Computed values

Sc4ZrS (C2/c); r²SCAN; DOS within ~0.4 eV of EF: 0.960 states/eV per atom
SrCoInO6 (P-31c); r²SCAN (remark: doubtful: two programs disagree under PBEsol); DOS within ~0.4 eV of EF: 0.597 states/eV per atom; degree of spin polarisation around EF: -99.90 %; highest spin magnetic moment among all atomic sites: 1.345 μB
Mn5FePt2Ni8 (P-1), (001)-plane biaxial strain: -3%, cell clamped out of plane; PBEsol (remark: doubtful); DOS within ~0.4 eV of EF: 1.173 states/eV per atom; degree of spin polarisation around EF: 11.78 %; highest spin magnetic moment among all atomic sites: 2.717 μB; strain energy per atom: -13.21 meV atom⁻¹; mean in-plane normal stress in the tension-positive convention: -12.35 GPa
Ti3Pd4Si4 (Immm); rVV10 (remark: doubtful: the average over energy may be far from the value at the Fermi level itself, and can even change the other way); DOS within ~0.4 eV of EF: 0.602 states/eV per atom
Sn3Sb2Se6 (P-31m), +2.25% shear deformation between [11-20] and [0001]; HSE06; DOS within ~0.4 eV of EF: 0.096 states/eV per atom
Sc3TiP2 (P63/mmc), at 6 GPa; r²SCAN; DOS within ~0.4 eV of EF: 0.697 states/eV per atom
Pt3Ni4Ge4 (P3m1); SOGGA; DOS within ~0.4 eV of EF: 0.453 states/eV per atom
TiOsPb (Cmcm), using the TiFePb cell parameters; r²SCAN; DOS within ~0.4 eV of EF: 0.558 states/eV per atom
WTiSn2Te8 (C2/m); WC; DOS within ~0.4 eV of EF: 0.659 states/eV per atom
VW3O8 (Pmmm); PBEsol; DOS within ~0.4 eV of EF: 0.410 states/eV per atom; relative energy E_rel (reference: Immm ordering): 27.32 meV atom⁻¹
Pt2NiAl3 (I-42d); PBEsol; DOS within ~0.4 eV of EF: 0.569 states/eV per atom; relative energy E_rel (reference: P-4m2 ordering): 7.429 meV atom⁻¹
Ca2FeO3Cl (P4/nmm), +1% biaxial strain in the (001) plane; r²SCAN; DOS within ~0.4 eV of EF: 0.120 states/eV per atom; degree of spin polarisation around EF: -48.98 %; highest spin magnetic moment among all atomic sites: 3.962 μB; strain energy per atom: 1.681 meV atom⁻¹; mean in-plane normal stress in the tension-positive convention: 2.023 GPa [experimental value: Ca2FeO3Cl (P4/nmm): ordered moment 3.89 μB (for Fe, at 4 K, by neutron diffraction, on a powder)]
MnGeSb2O8 (Cmmm); optB88-vdW (remark: not the ground state); DOS within ~0.4 eV of EF: 0.164 states/eV per atom; degree of spin polarisation around EF: 76.19 %; highest spin magnetic moment among all atomic sites: 4.247 μB
Hf3Ta2WN6 (P3m1); HSE06; DOS within ~0.4 eV of EF: 0.243 states/eV per atom
Sn3ZnN2 (P63/mmc); optB88-vdW; DOS within ~0.4 eV of EF: 0.281 states/eV per atom
Ba2SrCu3As3 (R32), uniaxial [11-20] strain of +0.5%; vdW-DF2; DOS within ~0.4 eV of EF: 0.275 states/eV per atom
Ti2Rh2Co2ZnAl (P-4m2), P-4m2 order with 33% unlike pairs; PBEsol; DOS within ~0.4 eV of EF: 0.543 states/eV per atom; relative energy vs. the P-4m2 ordering with 100% heteroatomic pairs: 51.57 meV atom⁻¹
Mg8Pt4Pd2ZnAu (P2/m); r²SCAN; DOS within ~0.4 eV of EF: 0.328 states/eV per atom
CoIn2 (Fddd), at 10 GPa; mBEEF; DOS within ~0.4 eV of EF: 0.762 states/eV per atom
Cr3Te4 (R-3); LDA; DOS within ~0.4 eV of EF: 0.659 states/eV per atom
NbMo2Pt2Ga6 (Cm), on the lattice of NbMo2Pt2Al6; r2SCAN+SOC; DOS within ~0.4 eV of EF: 0.549 states/eV per atom
LaIrSbO6 (P312); MS1; DOS within ~0.4 eV of EF: 0.434 states/eV per atom; degree of spin polarisation around EF: -58.82 %; highest spin magnetic moment among all atomic sites: 0.657 μB
BaSnCuSe3 (P21/m), biaxial ε∥ = -1%, (010) plane; PBEsol; DOS within ~0.4 eV of EF: 0.421 states/eV per atom; strain energy per atom: 0.775 meV atom⁻¹; mean in-plane normal stress in the tension-positive convention: -0.627 GPa
Ga3B5N6Sb2 (Pm), using the Al3B5N6Sb2 cell parameters; rev-vdW-DF2 (remark: doubtful: a control may not isolate what it is meant to, or may not be quite as described); DOS within ~0.4 eV of EF: 0.144 states/eV per atom